With PBE, we obtain for LaLuSc2O6 (P-3m1) an average volume per atom of 14.3 Å3/atom.
With LDA, we obtain for Pb2CaWO6 (Fm-3m) (remark: doubtful: it includes the strain energy of another functional's geometry) a ΔEf of -2.21 eV atom⁻¹.
With LDA, we obtain for orthorhombic CrHfN (Cmmm, orthorhombic) a calculated band gap of 0.00 eV.
With PBEsol, we obtain for a 2D sheet of ordered Sn0.5Ge0.5Bi2Te4 (uniaxial strain εyy = +2%, y in-plane and ⊥ shortest lattice vector) (remark: doubtful) an electron affinity χ of 5.05 eV.
Calculations on orthorhombic ordered Hf1.5Zr0.5N (Amm2, orthorhombic) with PBE yield an a-axis lattice constant of 3.266 Å, a lattice parameter b of 7.552 Å, a cell parameter along the c axis of 7.621 Å, a volumetric mass density of 11.57 g/cm3, an average nearest-neighbor distance ⟨dNN⟩ of 2.239 Å and a min. N–1NN distance of 2.232 Å.
With LDA, we obtain for hexagonal LiPtMg2 (P6_3/mmc, hexagonal) a N(E) within ~0.2 eV of EF of 0.394 states/eV per atom.
Calculations on Cr3Si (Pm-3n) (at 4 GPa) with PBE yield an a-axis lattice constant of 4.495 Å, a volumetric mass density of 6.733 g/cm3, an average nearest-neighbor distance ⟨dNN⟩ of 2.314 Å, a min. Si–1NN distance of 2.513 Å, a maximum first-shell Si–neighbour separation r_max of 2.513 Å and a volumetric strain of -1.577 %. When Cr3Si (A15, Pm-3n) at ambient pressure is measured, a = 4.564 Å (X-ray diffraction). When Cr3Si (Pm-3n) at ambient pressure is measured, the density is 6.429 g/cm³ (X-ray).
Calculations on orthorhombic ordered Sn0.5Ge0.5 (Fmmm, orthorhombic) (+2.25% shear, axes [010] and [100]) with PW91 yield a N(E) within ~0.2 eV of EF of 0.407 states/eV per atom.
Calculations on TaSi5Ge6 (P-4m2) with PET-OMAD-S (machine-learned potential) yield a C11 of 122.5 GPa, a C12 of 36.98 GPa, a C13 of 63.89 GPa, a C33 of 125.2 GPa and a C44 of -50.73 GPa.
Calculations on I-AuBr (I41/amd) with GW (G₀W₀@PBE) yield a calculated band gap of 2.44 eV.
With PBE, we obtain for Cu2InAlSe4 (P-3m1) (+0.75% uniaxial strain along [11-20]) a ⟨ε⊥⟩ of -0.187 %.
With LAK, we obtain for stannite-type ZnCu2GeSe4 (ε_biax = +1% in the (001) plane) a calculated smallest direct gap of 0.336 eV. As measured, unstrained ZnCu2GeSe4 (I-4) has a band gap of 1.38 eV (powder, diffuse reflectance).